PET-OMat-S (machine-learned potential) predicts that Na2ZnBr4 (space group Pnma) ((001)-plane biaxial strain: -1.5%) has a strain energy per atom of 0.961 meV atom⁻¹ and an average in-plane normal stress (+ tensile, − compressive) of -0.335 GPa.

SCAN predicts that defect chalcopyrite cadmium aluminum sulfide (space group I-4) ((110)-plane biaxial strain: +2.4%) has a theoretical lowest direct band-gap energy E_dir of 3.205 eV. Measurements on unstrained CdAl2S4 (I-4) find a band gap of 3.82 eV (single crystal, 295 K, transmittance and reflectance).

PBEsol gives BaAg2SnSe4 (space group I222) a theoretical bandgap energy of 0.00 eV. In the lab, BaAg2SnSe4 (I222) shows a band gap of 1.42 eV (orthorhombic).

PET-MAD-S 1.6 (machine-learned potential) predicts that Na2TeO (space group P-6m2) (under 5 GPa) has a mean atomic volume of 18.0 Å3/atom.

PET-OMAD-S (machine-learned potential) predicts that AuZn3 (space group Pm-3m) has a softest optical mode frequency at q = 0 (negative if unstable) of 85.55 cm-1.

SevenNet-l3i5 (machine-learned potential) gives LaIn2 (space group Imma) a ΔEf of -0.52 eV/atom.

MACE-MPA-0 (machine-learned potential) predicts that Sr2SnZrS2O4 (space group I4/m) (remark: without LO-TO splitting) has a highest optical phonon frequency at Γ of 555 cm-1.

PBE gives a sheet of TaPtS4 a softest optical mode frequency at q = 0 (negative if unstable) of -99.49 cm-1.

vdW-DF2 predicts that zinc metasilicate (space group C2/m) ((010)-plane biaxial strain: -2.4%) has a strain energy per atom of 14.13 meV atom⁻¹ and an average in-plane normal stress (+ tensile, − compressive) of -9.159 GPa.

PET-OMat-S (machine-learned potential) predicts that Bi2RuFeO6 (space group R3) ((0001)-plane biaxial strain: +1%) has a mean atomic volume of 13.3 Å3/atom.

PBEsol gives ZrSeN2S (space group I-4m2) an electronic DOS in a window of about ±0.2 eV centered on the Fermi energy of 0.530 states/eV per atom.

EAM (force field) predicts that tetrataenite (NiFe) (biaxially strained by +2% in the (001) plane, cell otherwise fixed) has a softest optical mode frequency at q = 0 (negative if unstable) of 316.1 cm-1.

MACE-MPA-0 (machine-learned potential) predicts that BaPbRu2O6 (space group P4/mmm) (remark: without LO-TO splitting) has a highest optical phonon frequency at Γ of 591 cm-1.

SCAN gives cubic RbFeF3 (remark: not the ground state) a net spin moment of 0.00 μ_B/atom. When RbFeF3 (phase not stated) is measured, the saturation moment per atom is 0.103 μB (1.46 K, weak spontaneous moment).

PBEsol gives a sheet of TaMoS4 (+1% uniaxial strain in its plane, at right angles to a shortest lattice vector, other dimensions held) an average nearest-neighbor distance of 2.417 Å, a separation of the outermost nuclei along the surface normal of 3.103 Å, a minimum first-shell coordination distance d_min of S of 2.410 Å and a first-shell S bond distance (max.) of 2.458 Å.

PET-OMAD-S (machine-learned potential) predicts that NbCrAlC (space group P-6m2) (+2.4% biaxial strain in the (11-20) plane) has a strain energy per atom of 14.46 meV atom⁻¹ and an average in-plane normal stress (+ tensile, − compressive) of 7.428 GPa.

LDA predicts that Ba2ZrTiO6 (space group Fm-3m) (at 20 GPa) has a mean atomic volume of 12.1 Å3/atom.

r2SCAN predicts that GaAl4P4As (space group R3m) has a ΔEf of -0.67 eV/atom.

PBEsol predicts that FeCo4 (space group I4/mmm) has an electronic DOS in a window of about ±0.2 eV centered on the Fermi energy of 0.966 states/eV per atom, a spin polarization around the Fermi energy of -58.97 % and a highest spin magnetic moment among all atomic sites of 2.431 μ_B.

r2SCAN gives ordered Ba0.75Sr0.25MoO4 (space group P1) ((010)-plane biaxial strain: +0.75%) a mean atomic volume of 16.4 Å3/atom.

PBEsol gives CoAg (space group Pm-3m) a mean atomic volume of 13.7 Å3/atom.

r2SCAN gives CuNbO3 (space group R-3) (remark: doubtful) a directionally averaged hole effective mass (harmonic mean) of 4.706 mₑ.

LDA gives cubic strontium hafnium oxide (under 6 GPa) (remark: doubtful) a directionally averaged hole effective mass (harmonic mean) of 1.250 mₑ.

revPBE gives half-Heusler YNiBi (space group F-43m) a bulk modulus B0 of 76 GPa.

LDA gives iridium (space group Fd-3m) a mean atomic volume of 15.0 Å3/atom. In experiments on Ir (Fm-3m), the volume is 14.15 Å³/atom (diffraction).

HSEsol predicts that Cu2H2OS (space group Pm) ((001)-plane biaxial strain: +1.6%) has a theoretical bandgap energy of 1.30 eV.

MACE-MPA-0 (machine-learned potential) gives MgAg2SiO4 (space group I-4) (remark: without LO-TO splitting) a highest optical phonon frequency at Γ of 823 cm-1.

PBE gives Hf5Al2C3 (space group R-3m) (biaxially strained by -3.6% in the (0001) plane, cell otherwise fixed) (remark: doubtful) an electronic DOS in a window of about ±0.2 eV centered on the Fermi energy of 0.272 states/eV per atom.

vdW-DF-cx gives TaSnPtS6 (space group P3m1) an electronic DOS in a window of about ±0.2 eV centered on the Fermi energy of 0.235 states/eV per atom.

MACE-MPA-0 (machine-learned potential) gives ordered Ta0.5Nb0.5C (space group P3m1) a ΔEf of -0.60 eV/atom.

PET-OMAD-S+D3(BJ) (machine-learned potential) gives In2TeSe (space group P-6m2) a ΔEf of -0.30 eV/atom.

LDA gives ordered MoS1.5Te0.5 (space group Imm2) a me* of 0.62 mₑ.